rutile SnO2, -1% biaxial strain in the (001) plane
functional: PBE
strain energy per atom: 2.350 meV per atom
avg. in-plane stress (+ = tension): -2.723 GPa

TaNbO5 (space group Pmmm)
functional: HSE06
remark: doubtful: the cells may differ in a second way, such as a distortion that only some of them made, so their differences needn't come from the stated change
calculated Eg: 2.91 eV

CuSn2ZnO4 (space group P4/nmm)
functional: LDA
remark: doubtful
density of states N(E) averaged over approximately EF ± 0.4 eV: 0.210 states/eV per atom

TiBr3, isolated sheet
functional: r2SCAN+rVV10
remark: doubtful: it includes the strain energy of another functional's geometry
formation energy per atom: -1.61 eV/atom

Cs2PtH6 (space group Fm-3m)
functional: HSE06@PBE
calculated Eg: 4.83 eV

AlYO3 (space group P3m1)
functional: PBE
mh* (harmonic average over directions): 1.296 m₀
shear modulus (VRH average): 43.12 GPa
E_Hill: 109.7 GPa
single-crystal elastic constant C11: 254.7 GPa
single-crystal elastic constant C12: 99.84 GPa

CuCoAl2 (space group Fm-3m)
functional: r2SCAN
density of states N(E) averaged over approximately EF ± 0.2 eV: 0.520 states/eV per atom
mean magnitude of the group velocity on the Fermi surface: 5.442 10⁵ m/s

LaCoP3 (space group C2/m)
functional: PBE
remark: doubtful: it includes the strain energy of another functional's geometry
formation energy per atom: -0.51 eV/atom

LiRuGa2 (space group Fm-3m)
functional: MS2
cell volume per atom: 13.3 Å³/atom
experiment: volume = 14.03 Å³/atom (diffraction)

SnO (space group P63mc)
functional: HSE06
calculated direct band gap: 1.839 eV
experiment: SnO (P4/nmm): smallest direct gap = 2.27 eV

cubic PbHfO3 (space group Pm-3m), started as Pm-3m
functional: vdW-DF-cx
formation energy per atom: -2.76 eV/atom

cubic LaTiO3 (space group Pm-3m), on the lattice of InTiO3
functional: r2SCAN
density of states N(E) averaged over approximately EF ± 0.2 eV: 0.386 states/eV per atom

KBr (space group Fm-3m), on the lattice of RbBr
functional: r2SCAN
remark: without LO-TO splitting
highest Γ-point phonon frequency: 80 1/cm
experiment: KBr (Fm-3m): highest zone-centre phonon = 115 cm⁻¹ (film, far-infrared transmission)

ordered Ga0.75Al0.25As (space group P3m1)
functional: HSE06@PBE
calculated direct band gap: 1.384 eV
experiment: Ga0.75Al0.25As (alloy, F-43m): band gap = 1.81 eV (film, 300 K, direct, reflectivity)

ZrTaC2 (space group R-3m), +2% uniaxial strain along [0001]
functional: LDA
density of states N(E) averaged over approximately EF ± 0.2 eV: 0.288 states/eV per atom
mean magnitude of the group velocity on the Fermi surface: 7.168 10⁵ m/s
strain energy per atom: 6.193 meV per atom
applied uniaxial stress (σ > 0 for tension): 8.778 GPa

WTaSe2Te2 (space group P3m1)
functional: r2SCAN+rVV10
calculated Eg: 0.00 eV